{"compound": "Cr2MnSe4", "space_group": "P-1", "system": "-3% biaxial strain in the (001) plane", "method": "PBEsol+SOC", "magnetization M [μB/atom]": 0.00}
{"compound": "Al2Sc6O", "space_group": "Fm-3m", "method": "SevenNet-0 (machine-learned potential)", "volume [Å3/atom]": 18.6}
{"compound": "RbSnInBr6", "space_group": "P312", "method": "HISS", "bulk modulus K [GPa]": 11}
{"compound": "alpha-NaFeO2-type HfSrN2", "system": "+1% biaxial strain in the (0001) plane", "method": "PBEsol", "calculated direct band gap [eV]": 0.807}
{"compound": "Al2In2AsSb3", "space_group": "P-4m2", "method": "PET-OMAD-S (machine-learned potential)", "C44 [GPa]": 32.91, "Voigt-Reuss-Hill Poisson ratio ν_VRH": 0.282, "hardness (Vickers, empirical estimate) [GPa]": 3.828, "speed of sound (longitudinal, polycrystalline) [km s⁻¹]": 4.094, "S-wave velocity of the polycrystalline material [km s⁻¹]": 2.257, "Θ_D (elastic) [K]": 240.5}
{"compound": "AcCsOSe", "space_group": "R3m", "method": "r2SCAN", "reciprocal of the direction-averaged inverse hole effective mass [mₑ]": 1.064}
{"compound": "Ag2TeI4", "space_group": "I4/m", "method": "PBEsol", "E_form [eV per atom]": -0.31}
{"compound": "MgCa2N2", "space_group": "C2/m", "system": "+0.5% biaxial strain in the (001) plane", "method": "AM05", "calculated E_gap [eV]": 0.18}
{"compound": "ordered Zr0.5Ti0.5Si", "space_group": "Amm2", "method": "PET-MAD-S 1.6 (machine-learned potential)", "maximum phonon frequency at Γ (simulation cell) [1/cm]": 449.1, "energy of mixing ΔE_mix (reference states: ZrSi and TiSi, both in space group Cmcm) [meV atom⁻¹]": 38.73}
{"compound": "FeCa2O2F2", "space_group": "I4/mmm", "method": "r2SCAN", "volume [Å3/atom]": 12.8}
{"compound": "LaO2", "space_group": "Immm", "method": "PET-MAD-S 1.6 (machine-learned potential)", "volume [Å3/atom]": 16.4}
{"compound": "Rh2CaO6", "space_group": "P-31m", "method": "r2SCAN", "remark": "doubtful", "volume [Å3/atom]": 12.6}
{"compound": "SnScRbBr6", "space_group": "P312", "method": "HSE03", "calculated direct band gap [eV]": 3.505}
{"compound": "CuGeSbTe", "space_group": "R3m", "method": "r2SCAN", "volume [Å3/atom]": 27.2}
{"compound": "Ni4Cu3Ge2", "space_group": "P-3m1", "method": "MACE-MPA-0 (machine-learned potential)", "C44 [GPa]": 36.73, "Voigt-Reuss-Hill Poisson ratio ν_VRH": 0.409, "speed of sound (longitudinal, polycrystalline) [km s⁻¹]": 4.787, "S-wave velocity of the polycrystalline material [km s⁻¹]": 1.877, "Θ_D (elastic) [K]": 277.9}
{"compound": "PdLaGeP", "space_group": "P4/nmm", "method": "r2SCAN", "E_form [eV per atom]": -1.08}
{"compound": "Cu3KO2", "space_group": "P-3m1", "method": "LAK", "calculated direct band gap [eV]": 1.669}
{"compound": "ordered Cd0.25Zn0.75Se", "space_group": "Pm", "method": "PBEsol+D3(BJ)", "E_form [eV per atom]": -0.48}
{"compound": "Hg4Mg2Se3S3", "space_group": "P1", "method": "SOGGA", "energy of mixing ΔE_mix (reference states: MgHg2S3 and MgHg2Se3, both in space group Imm2) [meV atom⁻¹]": -4.285}
{"compound": "SnAu2STe2", "space_group": "P3m1", "system": "on the lattice of In2SnSTe2", "method": "optB88-vdW", "remark": "doubtful: a control may not isolate what it is meant to, or may not be quite as described", "N(E) within ~0.2 eV of E_F [states/eV per atom]": 0.629}
{"compound": "InAlPSb", "space_group": "Pmm2", "method": "PBEsol", "lowest zone-centre optic mode frequency (negative when imaginary) [1/cm]": 29.78}
{"compound": "Sr4YSc7O16", "space_group": "Pm", "method": "r2SCAN", "reciprocal of the direction-averaged inverse hole effective mass [mₑ]": 2.080, "maximum phonon frequency at Γ (simulation cell) [1/cm]": 651.5, "energy of mixing ΔE_mix (reference states: SrY2O4 and SrSc2O4, both in space group Pnma) [meV atom⁻¹]": 11.65}
{"compound": "Mg4CsP3", "space_group": "P4/mmm", "method": "PBEsol", "reciprocal of the direction-averaged inverse hole effective mass [mₑ]": 1.245, "G_VRH [GPa]": 21.64, "VRH Young's modulus [GPa]": 52.77, "C11 [GPa]": 88.80, "C12 [GPa]": 15.30}
{"compound": "Al5InN6", "space_group": "P31m", "method": "PET-OMAD-S (machine-learned potential)", "volume [Å3/atom]": 11.2}
{"compound": "PtAg5", "space_group": "P-62m", "method": "r2SCAN", "lattice parameter a [Å]": 4.974, "unit cell dimension c [Å]": 4.726, "theoretical density [g/cm³]": 12.04, "average nearest-neighbor distance ⟨d_NN⟩ [Å]": 2.845}
{"compound": "SrLaAg2P2", "space_group": "P-3m1", "method": "HSE06", "E_form [eV per atom]": -0.87}
{"compound": "Mo3TaW2", "space_group": "Cmm2", "system": "on the lattice of Ti2TaMo3", "method": "r2SCAN", "e-ph coupling constant": 0.282, "300 K electron mean free path [nm]": 16.81}
{"compound": "gallium mononitride (GaN)", "method": "MACE-MPA-0 (machine-learned potential)", "E_form [eV per atom]": -0.54, "expt.": "formation enthalpy = -130 kJ/mol (a quantity whose measured values have been debated)"}
{"compound": "Pb3BaO4", "space_group": "I4mm", "method": "HSE06", "calculated direct band gap [eV]": 3.328}
{"compound": "ZnRh2Ge", "space_group": "Fm-3m", "method": "PBEsol", "E_form [eV per atom]": -0.53}
{"compound": "PtHfS2Se2", "space_group": "C2/m", "method": "r2SCAN", "remark": "doubtful: it includes the strain energy of another functional's geometry", "E_form [eV per atom]": -1.01}
{"compound": "manganous oxide (MnO)", "space_group": "Cmc2_1", "system": "-3% biaxial strain in the (001) plane", "method": "PBEsol+DMFT", "highest long-lived on-site d-electron moment in the paramagnetic (PM) phase [μB]": 4.804, "largest instantaneous d-electron local moment [μB]": 4.823}